{"compound": "olivine FeLiPO4", "method": "DFT-PBE", "electronic permittivity": 3.80}
{"compound": "Nb4Sr5O15", "space_group": "P-3c1", "method": "DFT-r2SCAN", "electronic permittivity": 4.49}
{"compound": "calcite CaCO3", "space_group": "R-3c", "system": "on the r2SCAN+rVV10 structure", "method": "DFT-r2SCAN", "electronic permittivity": 2.64, "experimental value": "electronic permittivity = 2.17 (along c, infrared reflectance)"}
{"compound": "PrScO3", "space_group": "Pnma", "system": "on the r2SCAN+rVV10 structure", "method": "DFT-r2SCAN", "electronic permittivity": 4.57}
{"compound": "calcite-type MgCO3", "system": "r2SCAN-D4 optimized structure", "method": "DFT-r2SCAN", "electronic permittivity": 2.67}
{"compound": "cubic perovskite BaLiF3", "system": "r²SCAN-relaxed geometry", "method": "DFT-PBEsol", "remark": "on the structure from r²SCAN", "electronic permittivity": 2.67}
{"compound": "Ba3Sr2Ti5O15", "space_group": "C2/m", "method": "DFT-HSE06", "electronic permittivity": 5.30}
{"compound": "zinc-blende CuCl", "method": "r2SCAN0", "electronic permittivity": 3.55, "experimental value": "electronic permittivity = 3.61"}
{"compound": "ZnEr2BaO5", "space_group": "Pnma", "system": "r2SCAN-D4 optimized structure", "method": "DFT-r2SCAN", "electronic permittivity": 4.20}
{"compound": "ZnTm2BaO5", "space_group": "Pnma", "method": "DFT-PBEsol", "electronic permittivity": 4.58}
{"compound": "rhombohedral KIO3", "space_group": "R3m", "method": "RPBE", "remark": "it relaxed far from the starting structure", "electronic permittivity": 2.78}
{"compound": "6H-B phase of NiBa3Sb2O9", "system": "r²SCAN-relaxed geometry", "method": "PBEsol+U", "remark": "on the structure from r²SCAN", "electronic permittivity": 4.79}
{"compound": "B2 TlCl", "method": "PBE0", "electronic permittivity": 4.57, "experimental value": "electronic permittivity = 5.1 (table mostly at 300 K)"}
{"compound": "wolframite-type WZnO4", "system": "r2SCAN-D4 optimized structure", "method": "DFT-r2SCAN", "electronic permittivity": 4.93}
{"compound": "1T-SnS2", "system": "at the r2SCAN+rVV10 geometry", "method": "DFT-PBEsol", "remark": "on the structure from r²SCAN+rVV10", "electronic permittivity": 7.68, "experimental value": "electronic permittivity = 7.6 (in the basal plane)"}
{"compound": "livingstonite (HgSb4S8)", "method": "revPBE+D3", "electronic permittivity": 13.6, "experimental value": "electronic permittivity = 7 (livingstonite, 295 K)"}
{"compound": "thenardite (Na2SO4)", "space_group": "Fddd", "method": "DFT-HSE06", "electronic permittivity": 2.12}
{"compound": "NbSmO4", "space_group": "C2/c", "method": "revPBE", "electronic permittivity": 4.57}
{"compound": "tetragonal MoBaO4", "method": "BLYP", "electronic permittivity": 3.37}
{"compound": "B1 RbF", "method": "DFT-r2SCAN", "electronic permittivity": 2.04, "experimental value": "electronic permittivity = 1.93 (NaCl structure, 290 K)"}
{"compound": "CdCl2-type NiCl2", "method": "BLYP", "remark": "it relaxed far from the starting structure", "electronic permittivity": 2.92}
{"compound": "Ruddlesden-Popper TiSr2O4", "space_group": "I4/mmm", "method": "r2SCANh", "electronic permittivity": 4.30, "experimental value": "electronic permittivity = 4.5 (powder, infrared reflectivity fit)"}
{"compound": "siderite (FeCO3)", "space_group": "R-3c", "system": "on the r2SCAN structure", "method": "DFT-HSE06", "remark": "on the structure from r²SCAN", "electronic permittivity": 3.22}
{"compound": "ZnY2BaO5", "space_group": "Pnma", "method": "revPBE+D3", "electronic permittivity": 4.52}
{"compound": "NbTbBa2O6", "space_group": "I4/m", "method": "r2SCAN+D3", "electronic permittivity": 4.47}
{"compound": "3C-SiC", "system": "r²SCAN-relaxed geometry", "method": "r2SCAN with independent particles and G0W0's gap", "electronic permittivity": 5.96, "experimental value": "electronic permittivity = 6.52 (3C, index squared extrapolated to zero photon energy, refractive index extrapolation)"}
{"compound": "CuN3", "space_group": "I41/a", "method": "DFT-PBEsol", "electronic permittivity": 5.48}
{"compound": "pyrite FeS2", "space_group": "Pa-3", "system": "r²SCAN-relaxed geometry", "method": "DFT-HSE06", "remark": "on the structure from r²SCAN", "electronic permittivity": 9.97, "experimental value": "electronic permittivity = 21.32 (infrared reflectivity oscillator fit)"}
{"compound": "galena (PbS)", "space_group": "Fm-3m", "method": "revPBE+D3", "electronic permittivity": 16.6, "experimental value": "electronic permittivity = 18.5 (NaCl type)"}
{"compound": "Nd2Ti2O7", "space_group": "P21", "method": "DFT-PBE", "electronic permittivity": 5.44}
{"compound": "Ca4GdO10B3", "space_group": "Cm", "system": "r²SCAN-relaxed geometry", "method": "DFT-HSE06", "remark": "on the structure from r²SCAN", "electronic permittivity": 2.91}
{"compound": "B1 KF", "method": "HSEsol", "electronic permittivity": 1.91, "experimental value": "electronic permittivity = 1.85"}